First-principles data

MgZnTe2 (space group R3m) was studied in DFT-PBE, where its cell volume per atom equals 32.0 Å³ per atom.
ordered Ga0.5Al0.5P (space group P3m1) (uniaxial [0001] strain of +0.8%) was studied in PET-MAD-S 1.6 (machine-learned potential), where its cell volume per atom equals 20.5 Å³ per atom.
In experiments on ZrN (Fm-3m), the volume is 11.99 Å³/atom (diffraction). rock-salt ZrN was studied in DFT-PBE, where its cell volume per atom equals 12.1 Å³ per atom.
Pd3Te (space group Fm-3m) was studied in DFT (LDA), where its cell volume per atom equals 15.9 Å³ per atom.
Ga2AlN3 (space group P3m1) (P3m1 ordering, 17% unlike pairs) was studied in PET-MAD-S 1.6 (machine-learned potential), where its cell volume per atom equals 11.1 Å³ per atom.
In2BSbAs2 (space group Imm2) ((001) in-plane biaxial strain of -1.5%) was studied in PET-OMAD-S (machine-learned potential), where its cell volume per atom equals 23.8 Å³ per atom.
Within DFT-PBE, TmSc (space group P-6m2) is found to have a cell volume per atom of 28.1 Å³ per atom.
SnSSe (space group P2/m) was studied in PBE+D3(BJ) (remark: doubtful), where its cell volume per atom equals 24.1 Å³ per atom.